B2AsSb (P3m1), (11-20) surface plane, film 5.3 angstroms in thickness by HSEsol (remark: doubtful: the step to a band edge, which was taken from another method's bands, may not hold here) -> calculated minimum direct energy gap 0.959 eV
HfSiC2 (R3m) by DFT-LDA -> calculated minimum direct energy gap 1.171 eV
2H-AlN by DFT (PBE) -> calculated minimum direct energy gap 4.059 eV [observed: band gap = 6.0 eV (direct)]
tetragonal BiOI (P4/nmm), sheet, 3 layers by PBE+D3(BJ) -> calculated minimum direct energy gap 1.874 eV [observed: bulk BiOI (P4/nmm): smallest direct gap = 1.94 eV (298 K, optical absorption)]
alpha-GeSe (Pnma), sheet, 1 layer by HSE06@PBE -> calculated minimum direct energy gap 1.495 eV [observed: GeSe (Pnma): smallest direct gap = 1.52 eV (nanostructure, 4 layers, diffuse reflectance)]
SnGe5 (C2/m), (001) surface, 10.7 Å film, hydrogen-capped by DFT-LDA -> calculated minimum direct energy gap 0.408 eV
anhydrite (CaSO4) (Cmcm), (100) surface, 10.5 Å film by PBE0@PBE -> calculated minimum direct energy gap 8.355 eV
KAlF4, (100) surface slab, ~7 Å thick, indexed on the ordered crystal's axes by DFT (PBE) -> calculated minimum direct energy gap 6.372 eV
cubic Ag2O (Pn-3m), (111) surface, 10.9 Å film by HSE06+D3(BJ) -> calculated minimum direct energy gap 1.471 eV [observed: bulk Ag2O (Pn-3m): band gap = 1.2 eV (300 K)]
ZrAsBr (P3m1), sheet, 2 layers by HSEsol -> calculated minimum direct energy gap 1.617 eV
ZrMo2O8 (P-3m1), 2D sheet, 2 layers thick by r2SCAN+rVV10 -> calculated minimum direct energy gap 3.730 eV
LiBiI4 (Imma) by PBE+D3(BJ) -> calculated minimum direct energy gap 1.741 eV
PdSeS (Pca21), (100) surface, 8.8 Å film by DFT (PBEsol) -> calculated minimum direct energy gap 0.408 eV [observed: bulk PdSeS (alloy, Pbca): band gap = 0.65 eV]
MgSiO3, (001) film, about 7 Å thick by HSE06@PBE -> calculated minimum direct energy gap 5.040 eV
ZrNCl (R-3m), sheet, 1 layer by r2SCAN+rVV10 -> calculated minimum direct energy gap 2.452 eV [observed: bulk ZrNCl (R-3m): smallest direct gap = 3.4 eV (at an unstated temperature, by optical absorption)]
BN (P-6m2) by revTPSS -> calculated minimum direct energy gap 4.581 eV [observed: BN (hexagonal (h-BN), P63/mmc): smallest direct gap = 6.4 eV (film, 300 K, photocurrent spectroscopy)]